Computed values

When ordered In0.5Ga0.5Se (space group P6_3mc, hexagonal) is calculated with PET-MAD-S 1.6+D3(BJ) (machine-learned potential), the isotropic shear modulus μ (Hill approximation) is 16.86 GPa, the VRH Young's modulus is 42.63 GPa, the single-crystal elastic constant C11 is 79.81 GPa, the single-crystal elastic constant C12 is 23.52 GPa, the single-crystal elastic constant C13 is 10.94 GPa and the single-crystal elastic constant C33 is 40.10 GPa.
We ran r2SCAN+rVV10 on titanium monosilicide(010) surface (space group Cmmm, orthorhombic) (slab thickness = 6.2 Å) and found that its work function is 3.64 eV.
When a neutral vacant Co site (Va_Co) in fluorite-type cobalt disilicide (supercell of 24 atoms, under silicon-rich conditions) is calculated with DFT-PBE (remark: doubtful: it includes the strain energy of another functional's geometry), the ΔE_f is 0.99 eV.
When cubic strontium nickel tungstate (space group Fm-3m, cubic) is calculated with DFT-r2SCAN, the density is 6.936 g/cm^3, the average distance from each atom to its closest neighbor is 2.105 Å, the lattice constant a is 7.894 Å and the average distance between Sr and its 12 nearest neighbours is 2.792 Å. Experiment gives Sr2NiWO6 (tetragonal double perovskite, I4/m) a density of 6.97 g/cm³ (powder, nanostructure, 292 K, X-ray density, nanocrystalline, 49 nm crystallites, XRD Rietveld refinement).
When AgAu7Zn8 (space group Pm-3m) is calculated with DFT-PBE, the average DOS within approximately ±0.4 eV of the Fermi level is 0.238 states/eV per atom and the energy relative to the composition-weighted average of AgZn and AuZn in their Pm-3m forms is -2.613 meV per atom.
We ran SevenNet-l3i5 (machine-learned potential) on Hf3CN2(001) surface (space group Immm, orthorhombic) (slab thickness = 14.5 Å) and found that its surface energy is 1.90 J/m^2.
When hcp hafnium(11-20) surface (slab thickness = 6.4 Å) is calculated with PET-OMat-S (machine-learned potential), the surface energy is 1.84 J/m^2.
When beta-hafnium nitride bromide (space group R-3m, rhombohedral) is calculated with PET-OMat-S+D3(BJ) (machine-learned potential), the volume per atom is 18.2 Å3/atom. Experimentally, HfNBr (Pmmn) has a volume of 21.12 Å³/atom (diffraction).
When a 2D slab of ordered PbSnS1.5Se1.5 (space group C2/m, monoclinic) (1 layer thick) is calculated with PBE+D3(BJ), the average DOS within approximately ±0.2 eV of the Fermi level is 0.570 states/eV per atom.
When lithium oxide(111) surface (space group Fm-3m, cubic) (slab thickness = 13.2 Å) is calculated with DFT-PBEsol, the calculated band gap is 3.07 eV. Experiment gives bulk Li2O (Fm-3m) an optical gap of 6.6 eV (optical absorption).
We ran DFT (LDA) on α-TiCl3 (space group R-3) (remark: doubtful: it includes the strain energy of another functional's geometry) and found that its formation energy is -1.82 eV per atom. Experimentally, it has a formation enthalpy of -691 kJ/mol (α, BiI3 type).
We ran MACE-MPA-0 (machine-learned potential) on Fe2CoNi(110) surface (space group P4/mmm, tetragonal) (slab thickness = 6.1 Å) and found that its surface energy is 2.10 J/m^2.
When Li3Al2 (space group R-3m, rhombohedral) is calculated with PET-OMAD-S (machine-learned potential), the volume per atom is 15.9 Å3/atom.
We ran DFT (LDA) on RbLaF4(11-20) surface (space group R-3m, rhombohedral) (slab thickness = 6.2 Å) and found that its electron affinity is 1.40 eV.
We ran DFT-PBEsol on Pb3Sn2S5(010) surface (space group C2/m, monoclinic) (slab thickness = 5.8 Å) and found that its surface energy is 0.13 J/m^2.
We ran PBEsol+U on Nb replacing Hf (Nb_Hf) in Ba3ZrHf2O9 (space group P4/mmm, tetragonal) (1 of 4 replaced) (remark: doubtful) and found that its M_tot per cell is 0.415 μB and its largest on-site spin moment is 0.220 μB.
When a neutral Sb antisite on the Ga site (Sb_Ga) in ordered Ga0.5Al0.5Sb (space group R3m, rhombohedral) (pure-element reservoirs, 28-atom supercell) is calculated with DFT (LDA), the ΔE_f is 1.65 eV.
We ran DFT-PBEsol on the neutral Pt self-interstitial (Pt_i) in CoPtSi4 (space group R-3m, rhombohedral) (periodic cell with 24 atoms) and found that its maximum host-atom displacement is 0.169 Å.
We ran DFT-PBE on a (0001) film of Pt2Ga3 (about 10 Å thick, with Al for the outermost Ga) and found that its calculated band gap is 0.00 eV.
When a neutral vacant O site (Va_O) (next to 1 O, 1 Pb and 2 Ru) in PbRu3O8 (space group Cmmm, orthorhombic) (pure-element reservoirs, 24-atom supercell) is calculated with MACE-MPA-0 (machine-learned potential), the ΔE_f is 1.94 eV.
When Ti3CN2(010) surface (space group C2/c, monoclinic) (slab thickness = 9.0 Å) is calculated with DFT-PBE (remark: doubtful: it includes the strain energy of another functional's geometry), the surface energy is 3.39 J/m^2.
When wurtzite boron nitride(11-20) surface (slab thickness = 10.2 Å) is calculated with non-SCC DFTB+LJ (tight binding), the surface energy is 1.48 J/m^2.
We ran SevenNet-0 (machine-learned potential) on Co3ZnSi5 (space group P3m1, trigonal) and found that its isotropic shear modulus μ (Hill approximation) is 10.10 GPa, its VRH Young's modulus is 29.63 GPa, its single-crystal elastic constant C11 is 176.1 GPa, its single-crystal elastic constant C12 is 155.1 GPa, its single-crystal elastic constant C13 is 129.3 GPa and its single-crystal elastic constant C33 is 174.3 GPa.
When AuCuBi(100) surface (space group P4/nmm, tetragonal) (slab thickness = 8.4 Å) is calculated with DFT-PBE, the work function is 4.53 eV.
We ran DFT (LDA) on the (010) surface of PtPdSe2S2 (space group P21/c) (11.1 Å film) and found that its average distance from each atom to its closest neighbor is 2.274 Å, its extent of the slab's atomic coordinates along the surface normal is 9.405 Å and its smallest interatomic separation is 2.134 Å.
When Ni2Cu5(100) surface (space group C2/m, monoclinic) (slab thickness = 4.0 Å) is calculated with AM05 (remark: doubtful: it includes the strain energy of another functional's geometry), the surface energy is 2.56 J/m^2.
When Bi2SSeTe (space group R3m, rhombohedral) is calculated with DFT-r2SCAN (remark: doubtful: it includes the strain energy of another functional's geometry), the formation energy is -0.37 eV per atom.
We ran PW91 on ordered In0.5GaAl0.5O3 (space group R3, rhombohedral) (remark: doubtful: it includes the strain energy of another functional's geometry) and found that its energy relative to the composition-weighted average of In3AlO6 and Ga3AlO6 in their R3 forms is 14.72 meV per atom.
When the (010) surface of Zr2NiP (space group P21/m) (7.3 Å film) is calculated with DFT (LDA), the average DOS within approximately ±0.2 eV of the Fermi level is 0.928 states/eV per atom.
We ran PET-OMAD-S (machine-learned potential) on CaPd2As2 (space group I4/mmm, tetragonal) and found that its formation energy is -0.76 eV per atom.
When FeNiSi2 (space group Pmn2_1, orthorhombic) is calculated with DFT (LDA) (remark: doubtful), the average DOS within approximately ±0.2 eV of the Fermi level is 0.178 states/eV per atom.
When the (110) surface of SnSiO4 (space group C2221) (15.3 Å film) is calculated with RPBE, the ionization potential (IP) is 8.14 eV.